When chalcopyrite AgAlSe2 (I-42d) (biaxial ε∥ = -0.5%, (001) plane) is calculated with PBEsol, the volume is 24 Å³ per atom. Experiment gives unstrained AgAlSe2 (I-42d) a volume of 23.83 Å³/atom (diffraction).
When La2Mn2CGa2 (C2/m) is calculated with PBEsol, the volume is 18 Å³ per atom.
When AgNaIn2Te4 (Pmm2) is calculated with BEEF-vdW, the energy relative to the I-42m order is -1.721 meV/atom.
When Ti3MoZn2 (Cmmm) is calculated with PBEsol (remark: without LO-TO splitting), the highest zone-center phonon frequency is 277 cm⁻¹.
When ilmenite-type ZnTiO3 (R-3) ((0001) plane strained biaxially by +3%, remaining dimensions unchanged) is calculated with HSE06+BSE, the binding energy of the lowest direct exciton is 0.452 eV, the energy of the lowest bright exciton is 4.302 eV and the refractive index at 589 nm with excitons is 2.417.
We ran EV93 on Ba2UZnO6 (Fm-3m) and found that its mean electronic relative permittivity is 4.687, its long-wavelength refractive index (mean over directions) is 2.165 and its birefringence (extraordinary less ordinary index) is 0.000.
When NpPt2Ge2 (I4/mmm) is calculated with LDA+SOC (remark: not the ground state), the density of states within about 0.2 eV of the Fermi level is 1.795 states/eV per atom, the largest spin moment on one atom is 3.119 μB and the largest orbital moment on one atom, in size is 3.275 μB.
We ran optB88-vdW on Ta3W2Ru (Cmmm) and found that its density of states within about 0.4 eV of the Fermi level is 0.512 states/eV per atom.
We ran LDA (VWN) on A15 V3Ir (Pm-3n) and found that its density of states within about 0.2 eV of the Fermi level is 0.687 states/eV per atom.
We ran r2SCAN on Ru2CuAl4 (R-3m) and found that its formation energy is -0.5 eV per atom.
When Sn4C2TeSe (P-6m2) (at 9 GPa) is calculated with LDA, the volume is 18 Å³ per atom.
We ran WC on L12 TiCo3 (Pm-3m) (-3% biaxial strain in the (110) plane) and found that its density of states within about 0.2 eV of the Fermi level is 1.328 states/eV per atom, its mean Fermi velocity is 2.424 10⁵ m/s and its largest spin moment on one atom is 0.000 μB.
When PtPd6Au (P4/mmm) is calculated with LDA, the density of states within about 0.2 eV of the Fermi level is 1.948 states/eV per atom.
When CdZrSi2O7 (C2) ([100] axis strained uniaxially by -1.5%) is calculated with BEEF-vdW, the mean electron effective mass is 0.60 electron masses.
When ordered Mg0.5Zn0.25Cd0.25Se0.25Te0.75 (Pm) is calculated with rSCAN, the mean electron effective mass is 0.16 electron masses.
We ran PBEsol on In4SnC2S (P-6m2) and found that its volume is 18 Å³ per atom.